Q: What does GGA-PBEsol give for H$_{2}$TeO$_{3}$ [P1, triclinic] (at a pressure of 10 GPa)?
A: The hole mass (harmonic mean over directions) is 1.686 m_e.

Q: What does LDA give for Pb$_{2}$TiHfO$_{6}$ [Pmm2, orthorhombic] (remark: doubtful)?
A: The mean electron mass is 0.96 electron masses.

As measured, unstrained SiC (4H, P63mc) has a band gap of 3.26 eV (300 K).
Task: estimate the HSE06@PBE result for 4H-SiC [P63mc] (+2.4% biaxial strain in the (0001) plane).
Answer: theoretical band gap 3.01 eV

In experiments on unstrained ZnTe (cubic, F-43m), the band gap is 2.2 eV (298 K).
Q: What does GGA-PBE give for ZnTe [F-43m] (-1.5% uniaxial strain along [110])?
A: The theoretical band gap is 1.04 eV.

Q: What does HSE06@PBE give for AlTaO$_{4}$ [C2/c, monoclinic] ((001)-plane biaxial strain: +0.75%)?
A: The theoretical smallest direct gap is 5.361 eV.

Task: estimate the GGA-PBE result for Mo4N3 [I4/mmm] (at 4 GPa).
Answer: volume 10.9 Å³ per atom

As measured, MnTe (P63/mmc) has a volume of 25.25 Å³/atom (diffraction).
Task: estimate the GGA-PBE result for MnTe [Fm$\bar{3}$m, cubic] (remark: not the ground state).
Answer: volume 24.9 Å³ per atom

Q: What does SCAN give for Hf$_{2}$ZrNbO$_{8}$ [P2, monoclinic] (remark: doubtful: it includes the strain energy of another functional's geometry)?
A: The energy of formation is -3.49 eV per atom.